Simulation summary

crystal  space group  case  theory  remark  result  lab value
Na2H2AsI  Pm  on the lattice of Na2H2SbI  PBEsol  doubtful: the gap is so narrow that the bands may be crossed or inverted  calculated band gap 0.08 eV  -
Ge₂Ga₂O₅  No. 164  -  LDA  -  volume 11.3 Å³/atom  -
InBN₂  No. 187  -  vdW-DF  doubtful: it relaxed to a cell whose proportions differ from the given one's by over 8%  density of states within about 0.2 eV of the Fermi level 0.116 states/eV per atom  -
Ge2SnTiO6  P4mm  -  PBE0  -  calculated band gap 2.85 eV  -
NbW₂MoSe₈  No. 25  +1% uniaxial strain along [001]  rev-vdW-DF2  -  longest distance from Se to its first shell of neighbours 2.605 Å; mean transverse strain -0.225 %  -
Li₂NaAs  No. 225  -  LDA  -  lowest optical phonon at the zone centre (negative if imaginary) 161.3 cm⁻¹; mean electronic relative permittivity 7.755; long-wavelength refractive index (mean over directions) 2.785; birefringence (extraordinary less ordinary index) 0.000  -
CaLa₂TiO₆  No. 14  +1.5% uniaxial strain along [010]  PBEsol  doubtful  hole mass (harmonic mean over directions) 2.774 m_e  -
cubic SrNbO₃  -  +1% uniaxial strain along [001]  PBEsol  -  density 5.841 g/cm³; mean distance to the nearest neighbour 2.173 Å; shortest distance from Nb to its first shell of neighbours 2.002 Å; longest distance from Nb to its first shell of neighbours 2.026 Å; mean transverse strain -0.225 %  -
Ga5AlN6  R3  -0.5% uniaxial strain along [0001]  PBEsol+D3(BJ)  -  hole mass (harmonic mean over directions) 0.469 m_e  -
PdTaNbS₆  -  free-standing 2D crystal, +2% biaxial strain in its plane  PBEsol  -  work function 5.62 eV  -
Co2BeGa  Fm-3m  on the lattice of Co2MnGa  PBEsol  doubtful  density of states within about 0.2 eV of the Fermi level 0.590 states/eV per atom  -
AgLiTa2O6  Cmmm  -  vdW-DF  -  electron effective mass 0.43 m_e  -
In₄PAsSb₂  No. 1  -  PET-OMat-S (machine-learned potential)  -  shear modulus (Hill average) 22.21 GPa; Young's modulus (Hill average) 56.90 GPa  -
GeSiC₂  No. 187  +0.75% biaxial strain in the (0001) plane  LDA  -  volume 14.6 Å³/atom  -
BaCa₂Sb₂  No. 36  -  PBEsol  -  lattice constant a 5.037 Å; lattice constant b 19.31 Å; lattice constant c 7.214 Å; density 4.365 g/cm³; mean distance to the nearest neighbour 3.186 Å  -
zirconium titanate  No. 31  +2.25% shear strain between [100] and [010]  PBEsol  -  calculated smallest direct gap 3.399 eV  unstrained ZrTiO4 (alloy, Pbcn): band gap = 3.65 eV (diffuse reflectance at room temperature)
Cu₂CdSiO₄  No. 164  -  MACE-MPA-0 (machine-learned potential)  -  elastic constant C44 26.32 GPa  -
Cu₂CdSnO₄  No. 164  -  PW91  -  calculated band gap 0.00 eV  -
Ag3Ni  Pm-3m  -  PBEsol  doubtful  density of states within about 0.2 eV of the Fermi level 0.512 states/eV per atom  -
α-tantalum hemicarbide  -  -1.5% biaxial strain in the (0001) plane  LDA  without LO-TO splitting  highest zone-center phonon 700 cm-1  -
Ni₃Pd  No. 194  -  SevenNet-l3i5 (machine-learned potential)  -  lowest optical phonon at the zone centre (negative if imaginary) 76.22 cm⁻¹  -
CaPb2  P63/mmc  -  r²SCAN  -  lattice constant a 5.469 Å; lattice constant c 7.468 Å; density 7.802 g/cm³; mean distance to the nearest neighbour 3.314 Å; shortest distance from Ca to its first shell of neighbours 3.550 Å; longest distance from Ca to its first shell of neighbours 3.799 Å  -
rutile HfO2  P42/mnm  -  HSE06  -  calculated band gap 5.63 eV  HfO2 (monoclinic, P21/c): band gap = 5.31 eV (powder, 300 K, diffuse reflectance)
Na₃ClI₂  No. 164  +1.5% biaxial strain in the (0001) plane  PBE  -  lattice constant a 4.486 Å; lattice constant c 10.71 Å; density 3.189 g/cm³; mean distance to the nearest neighbour 3.111 Å; shortest distance from I to its first shell of neighbours 3.225 Å; longest distance from I to its first shell of neighbours 3.225 Å  -